Within PBEsol+DMFT at 600 K, MnTaN (space group P4/nmm) is found to have a magnetic-ion contribution to the states at the poorer edge of the DMFT gap (0 if there is no gap or a wide band sets it) of 0.00 %.
Ba4Sc2Cr4HfV2As2O8 (space group P4/mmm) (double counting: following, bands: pbesol, kelvin: 600) was studied in PBEsol+DMFT at 600 K, where its magnetic-ion contribution to the states at the poorer edge of the DMFT gap (0 if there is no gap or a wide band sets it) equals 0.00 %.
YNi2C2 (space group P4/nmm) was studied in r2SCAN, where its density equals 6.47 g/cm^3, its energy relative to competing phases equals 224 meV atom⁻¹, its E_coh per atom equals 5.87 eV atom⁻¹ and its total DOS at the Fermi energy equals 0.47 per eV per atom.
Within PBEsol+DMFT at 600 K with U = 7.2 eV and a fixed double counting, ScCo2Sn (space group I4/mmm) (u: 7.2, double counting: fixed, bands: pbesol, kelvin: 600) is found to have a magnetic-ion contribution to the states at the poorer edge of the DMFT gap (0 if there is no gap or a wide band sets it) of 0.00 %.
Within r2SCAN, Mn4Ir2Pd4Si (space group I4mm) is found to have an energy relative to competing phases of 152 meV atom⁻¹ and a total DOS at the Fermi energy of 0.48 per eV per atom.
the Cs3Sb2I9 (10-12) surface (space group P-3m1) was studied in r2SCAN, where its E_surf equals 0.09 J m⁻².
Within r2SCAN, Ru9Be3O4 (space group P3m1) is found to have a shear modulus μ of 179.9 GPa and a modulus of elasticity of 447 GPa.
GeVO4 (space group P-42_1m) was studied in r2SCAN+U, where its atomic volume equals 9.6 Å^3/atom.
Mo2O3 (space group R-3c) was studied in r2SCAN, where its shear modulus μ equals 169 GPa and its modulus of elasticity equals 426 GPa.
Within r2SCAN, Mo3B2C (space group Cmmm) is found to have an E_form of -0.34 eV atom⁻¹.
Sc5CS4 (space group C2/m) was studied in r2SCAN, where its net spin moment equals 0.00 μB per atom.
Within r2SCAN, Mo2MnRu3Zn2 (space group Pn-3m) is found to have a net spin moment of 0.00 μB per atom.
V4ZnSi3 (space group P-6c2) was studied in r2SCAN, where its net spin moment equals 0.43 μB per atom.
the LiBaCuGeSe4 (100) surface (space group I-4) was studied in r2SCAN+rVV10, where its E_vac − E_VBM equals 4.82 eV.
NiSi2O5 (space group Pbcn) was studied in r2SCAN+U, where its E_form equals -2.61 eV atom⁻¹.
Within r2SCAN+rVV10, Ti3PtP2 (space group Pmma) is found to have a net spin moment of 0.00 μB per atom.
the BaMn2Sb2 (103) surface (space group I4/mmm) was studied in r2SCAN, where its E_vac − E_VBM equals 3.94 eV.
In experiments on Cu3Sn (Cmcm), the bulk modulus is 113.8 GPa (by the pulse-echo method). Cu3Sn (space group Cmcm) was studied in r2SCAN, where its B0 equals 125 GPa.
Within r2SCAN, FeCr2TiTe6 (space group P-31m) is found to have a density of 6.44 g/cm^3, an energy relative to competing phases of 45 meV atom⁻¹, an E_coh per atom of 3.45 eV atom⁻¹ and a total DOS at the Fermi energy of 0.26 per eV per atom.
Within r2SCAN+rVV10, SiAs2Se5 (space group P-1) is found to have an E_form of -0.23 eV atom⁻¹.
Within r2SCAN, Ca5As8 (space group C2/m) is found to have a B0 of 48 GPa.
Cs3Au3Bi2 (space group R-3m) was studied in r2SCAN with spin-orbit coupling, where its proportion of Rashba-type spin texture at the CB edge calculated with r²SCAN equals 0.00 % and its valley splitting at the valence band maximum (r2SCAN) equals 0.000 meV.
Within r2SCAN, Fe2TiGa (space group I4/mmm) is found to have a density of 7.16 g/cm^3, an energy relative to competing phases of 89 meV atom⁻¹, an E_coh per atom of 4.41 eV atom⁻¹ and a total DOS at the Fermi energy of 0.63 per eV per atom.
LuGa3O6 (space group P4_2/nmc) was studied in PET-MAD, harmonic, on a structure that the potential relaxed and DFT didn't, where its frequency of the softest zone-centre optic mode with a machine-learning interatomic potential (negative when imaginary) equals -69 cm-1, its maximum phonon frequency at Γ from a machine-learned interatomic potential (no NAC) equals 694 cm-1, its minimum phonon frequency over cell-doubling q-points with a machine-learned interatomic potential (negative values denote imaginary frequencies) equals -47 cm-1, its wavenumber of the largest imaginary mode from a machine-learned force field (written as negative, 0 if absent) equals -69 cm-1 and its highest phonon frequency from a machine-learned interatomic potential equals 724 cm-1.